Simulation summary

1. fcc Pt, (111) slab, film 9.0 angstroms in thickness: hybrid DFT (HSE06) theoretical band gap 0.00 eV [experimental value: bulk Pt (Fm-3m): band gap 0 eV (a metal, no gap)]
2. trigonal Pt2LaSrP2 (space group #164): DFT-PBEsol theoretical band gap 0.00 eV
3. BaCa3Ge2 (space group Pmc21), (010) surface, 9.0 Å film: HISS+SOC theoretical band gap 0.51 eV
4. rhombohedral Zn2Cd2MgSe5 (space group #160), (11-20) slab, film 8.3 angstroms in thickness: hybrid DFT (HSE06) theoretical band gap 2.64 eV
5. hexagonal Ga2Ti6As (space group #189), (10-10) slab, film 12.1 angstroms in thickness: DFT-PBEsol theoretical band gap 0.00 eV
6. tetragonal MoWTa4 (space group #123), (110) slab, film 6.8 angstroms in thickness: hybrid DFT (HSE06) theoretical band gap 0.00 eV
7. Hf2S (space group P-3m1), (11-20) surface, 8.5 Å film: HISS+SOC theoretical band gap 0.00 eV
8. 16H polytype of CdI2 (space group #186), ultrathin sheet, number of layers: 1: HSE06+D3 theoretical band gap 3.48 eV [experimental value: bulk CdI2 (phase not stated): band gap 3.48 eV]
9. monoclinic V2SrO6 (space group #12), (010) slab, film 7.3 angstroms in thickness: HISS+SOC theoretical band gap 4.79 eV
10. tetragonal Sn2GaZr5 (space group #140), (101) slab, film 12.2 angstroms in thickness: hybrid DFT (HSE06) theoretical band gap 0.00 eV
11. YSeF (space group P63/mmc), (11-20) surface, 9.9 Å film: hybrid DFT (HSE06) theoretical band gap 3.15 eV
12. rhombohedral ZnHgO2 (space group #166), (11-20) slab, film 6.4 angstroms in thickness: r2SCAN+D4 theoretical band gap 1.78 eV
13. hexagonal Zn3Zr (space group #194): HISS theoretical band gap 0.00 eV
14. In5N3P2 (space group R3m), (11-20) surface, 7.5 Å film: hybrid DFT (HSE06) theoretical band gap 1.13 eV
15. Ru5Nb3Ti2, film, in (100) orientation,, ≈13-Å-thick layer, film plane {211} in the underlying cubic frame: hybrid DFT (HSE06) theoretical band gap 0.00 eV
16. tetragonal Au4Ti3 (space group #139): HSEsol theoretical band gap 0.00 eV
17. hexagonal CdO (space group #194), (10-10) slab, film 10.0 angstroms in thickness: hybrid DFT (HSE06) theoretical band gap 1.46 eV [experimental value: bulk CdO (phase not stated): optical gap 2.1 eV (table mostly from optical gaps)]
18. tetragonal Cu2Nb (space group #139): hybrid DFT (HSE06) theoretical band gap 0.00 eV
19. monoclinic Mo3W4 (space group #12), (001) slab, film 10.4 angstroms in thickness: hybrid DFT (HSE06) theoretical band gap 0.00 eV
20. NaTcCl6 (space group R-3m): DFT-PBEsol theoretical band gap 0.00 eV
21. CaAg2Zn2 (space group I4/mmm), (100) surface, 8.2 Å film: DFT-PBEsol theoretical band gap 0.00 eV
22. trigonal In2Pd2Sc (space group #164), (0001) slab, film 16.4 angstroms in thickness: hybrid DFT (HSE06) theoretical band gap 0.00 eV
23. orthorhombic SnInCu2 (space group #59), (100) slab, film 4.1 angstroms in thickness: hybrid DFT (HSE06) theoretical band gap 0.00 eV
24. monoclinic BiPdMg4 (space group #15): r2SCAN+SOC theoretical band gap 0.00 eV
25. tetragonal PtBaGe3 (space group #107), (100) slab, film 9.1 angstroms in thickness: hybrid DFT (HSE06) theoretical band gap 0.00 eV
26. hexagonal WNiP2 (space group #194), (10-10) slab, film 5.7 angstroms in thickness: HSEsol theoretical band gap 0.00 eV
27. In4Al2P3As3 (space group R3): DFT (r2SCAN) theoretical band gap 1.08 eV
28. NaGeP (space group P63mc), (11-20) surface, 7.2 Å film: HISS theoretical band gap 1.27 eV
29. monoclinic BeMg3Ge4P8 (space group #5): mBJ theoretical band gap 1.83 eV
30. Al2CS (space group I-42d), (110) surface, 7.1 Å film: rMS-RPBEl theoretical band gap 1.71 eV
31. tetragonal SnIn (space group #141), (110) slab, film 6.9 angstroms in thickness: hybrid DFT (HSE06) theoretical band gap 0.00 eV [experimental value: bulk SnIn (phase not stated): band gap 0 eV (a metal, no gap)]
32. hexagonal AuKCl2 (space group #194): hybrid DFT (HSE06) theoretical band gap 4.90 eV